## In$_4$GaAs$_3$Sb$_2$ (Cm)
PET-OMAD-S+D3(BJ) (machine-learned potential) results
mean atomic volume: 28 A^3/atom

## platinum palladium nickel germanide PtPd$_2$NiGe$_4$ (Pm), biaxial ε$_∥$ = -4.5%, (001) plane
PBE results
mean atomic volume: 15 A^3/atom

## ThCr2Si2-type LaPd$_2$As$_2$, biaxial ε$_∥$ = -1%, (001) plane
LDA results
mean atomic volume: 18 A^3/atom

## In$_3$GaN$_2$As$_2$ (Pmm2)
PBEsol results
density of electronic states g(E) within roughly 0.2 eV on either side of the Fermi level: 0.208 states/eV per atom

## Si6C5Ge (Cm), -4.5% biaxial strain in the (010) plane
PBE results
density of electronic states g(E) within roughly 0.4 eV on either side of the Fermi level: 0.051 states/eV per atom

## GaAl$_2$BSb$_4$ (Pm)
PBE results
average distance from the Sb site to its first coordination shell: 2.564 angstrom

## lanthanum yttrium scandium oxide La$_2$YScO$_6$ (P3m1)
PBE results
average electron effective mass: 1.31 mₑ

## alpha-WB, biaxial ε$_∥$ = -0.8%, (001) plane
MACE-MPA-0 (machine-learned potential) results
mean atomic volume: 10 A^3/atom
measured: unstrained WB (I41/amd): volume 10.27 Å³/atom (diffraction)

## niobium selenide NbSe$_2$, 2D form, +3.6% in-plane biaxial strain
MACE-MPA-0 (machine-learned potential) results
strain energy: 27.73 meV atom⁻¹
mean in-plane 2D stress (positive = tensile): 3.566 N/m

## Al$_3$NP$_2$ (P3m1), biaxial ε$_∥$ = +3%, (0001) plane
SevenNet-l3i5+D3(BJ) (machine-learned potential) results
mean atomic volume: 17 A^3/atom

## GaAlN2 (P3m1), +2% biaxial strain in the (0001) plane
PBEsol results
static k value: 10

## TaMo$_3$S$_4$Se$_4$ (P3m1)
rev-vdW-DF2 results
unit-cell parameter a: 3.270 angstrom
cell length c: 25.26 angstrom
ρ: 6.480 g/cm³
mean nearest-neighbor separation: 2.493 angstrom
d$_{min}$(Ta–first shell): 2.571 angstrom
longest Ta–neighbour distance in the first coordination sphere: 2.573 angstrom